Calculated properties

crystal  symmetry  system  functional  remark  result  experimental value
Sm-type Li (0001)  -  5.0 Å film  BLYP  -  calculated band gap 0.00 eV  bulk Li (R-3m): band gap 0 eV (a metal, no gap)
GaAlP2  C2  neutral P-on-Ga antisite (site 1 of 4), 32-atom cell  HSE06 hybrid DFT  doubtful  total spin moment ms of the cell 0.000 Bohr magnetons  -
cubic Ti₃Sn  Pm3̄m  Ti-site Sc (Sc_Ti), 1 in 24  r2SCAN+rVV10  -  substitutional energy 0.01 eV  -
Zr4AlIn  Amm2  -  DFT (PBEsol)  -  B0 109 GPa  -
GeS₂-II  -  -  DFT (PBEsol)  -  heat of formation -0.35 eV atom⁻¹  GeS2 (P21/c): formation enthalpy -125 kJ/mol (at 298 K, by fluorine bomb calorimetry)
BiGaO3  P21/c  (001) surface, 3.8 Å film  HISS+SOC  -  E_vac − E_CBM 2.24 eV  -
rhombohedral PtAgBi₂O₆  R3  neutral N interstitial (Nᵢ), 30-atom cell  HSE06 hybrid DFT  -  density of states within about 0.4 eV of the Fermi energy 0.210 states/eV per atom  -
LaIn3Bi2  C2/c  (001) surface, 13.8 Å film  r2SCAN+SOC  -  work function 4.03 eV  -